DFT results

According to DFT-HSE06, V₄SnB₂Se (P-6m2, #187) has an electronic density of states near the Fermi level (within about 0.2 eV) of 0.411 states/eV per atom.

At the vdW-DF2 level, Pd4CuIn3 (P4/mmm) shows an electronic density of states near the Fermi level (within about 0.2 eV) of 0.395 states/eV per atom.

At the DFT-HSE06 level, NiAs-type CrS (at the lattice parameters of NbS) shows an electronic density of states near the Fermi level (within about 0.2 eV) of 0.275 states/eV per atom, a spin polarization P close to the Fermi level of 92.64 % and a largest local magnetic moment (spin contribution) of 3.746 μB. Experiment gives unstrained CrS (C2/c) an ordered moment of 3.4 μB (for Cr, 77 K).

According to DFT-PBEsol, MgNi₂P₂ (I4/mmm, #139) has an electronic density of states near the Fermi level (within about 0.2 eV) of 0.413 states/eV per atom, a Voigt–Reuss–Hill shear modulus of 44.17 GPa, a VRH Young's modulus of 120.5 GPa, an elastic stiffness constant C11 of 226.9 GPa, an elastic stiffness constant C12 of 77.77 GPa and an elastic stiffness constant C13 of 115.7 GPa.

At the vdW-DF2 level, SrLaSi₄ (I-4m2, #119) shows an electronic density of states near the Fermi level (within about 0.2 eV) of 0.338 states/eV per atom.

According to DFT-PBEsol, NbW₅Ta₂ (I4/mmm, #139) has an electronic density of states near the Fermi level (within about 0.2 eV) of 0.468 states/eV per atom, a Voigt–Reuss–Hill shear modulus of 115.1 GPa, a VRH Young's modulus of 303.2 GPa, an elastic stiffness constant C11 of 462.5 GPa, an elastic stiffness constant C12 of 182.9 GPa and an elastic stiffness constant C13 of 185.1 GPa.

According to DFT-PBEsol, Zr5Cd (Cmmm) (remark: doubtful: the average over energy may be far from the value at the Fermi level itself, and can even change the other way) has an electronic density of states near the Fermi level (within about 0.2 eV) of 1.119 states/eV per atom.

At the DFT-r2SCAN level, Pt₄GaAl₃ (P4/mmm, #123) shows an electronic density of states near the Fermi level (within about 0.2 eV) of 0.312 states/eV per atom.

According to DFT-PBEsol, L10 FePt (under 6 GPa) has an electronic density of states near the Fermi level (within about 0.2 eV) of 0.632 states/eV per atom, an average band velocity magnitude at E_F of 5.192 10⁵ m/s, a spin polarization P close to the Fermi level of -29.47 % and a largest local magnetic moment (spin contribution) of 2.850 μB. In the lab, FePt (P4/mmm) shows an ordered moment of 2.8 μB (for Fe, by neutron diffraction, on a bulk sample).

At the DFT-r2SCAN level, PtZnIn₂ (P6₃/mmc, #194) shows an electronic density of states near the Fermi level (within about 0.2 eV) of 0.434 states/eV per atom.

At the DFT-HSE06 level, La₂AgSi (Fm-3m, #225) shows an electronic density of states near the Fermi level (within about 0.2 eV) of 0.681 states/eV per atom and an average band velocity magnitude at E_F of 3.038 10⁵ m/s.

At the DFT-HSE06 level, NbO (Pm-3m) (+1% uniaxial strain along [111]) shows an electronic density of states near the Fermi level (within about 0.2 eV) of 0.233 states/eV per atom, a total energy per atom referenced to zero strain of 1.340 meV per atom and a longitudinal stress in uniaxial tension (+) or compression (−) of 3.533 GPa.

At the r²SCAN+D3(BJ)+SOC level, La₂ScAg₃ (P4/mmm, #123) (at the lattice parameters of Ca₂ScAg₃) shows an electronic density of states near the Fermi level (within about 0.2 eV) of 0.881 states/eV per atom.

According to DFT-PBEsol, FeSi₂ (Fm-3m, #225) ((001) in-plane biaxial strain of +1.2%) has an electronic density of states near the Fermi level (within about 0.2 eV) of 0.860 states/eV per atom, an average band velocity magnitude at E_F of 4.084 10⁵ m/s, a total energy per atom referenced to zero strain of 1.116 meV per atom and an average in-plane stress (tensile positive) of 1.525 GPa.

At the HISS level, Mo₃W₅ (Cmmm, #65) shows an electronic density of states near the Fermi level (within about 0.2 eV) of 0.334 states/eV per atom.

At the DFT (LDA) level, gamma′-Ni3Al (Pm-3m) shows an electronic density of states near the Fermi level (within about 0.2 eV) of 1.075 states/eV per atom and an average band velocity magnitude at E_F of 2.214 10⁵ m/s.